How well do first-principles methods describe KZn4(PO4)3 (Pccn)?

Volume: calculated: DFT (r2SCAN) 13.57 Å³/atom | measured: 13.64 Å³/atom (diffraction)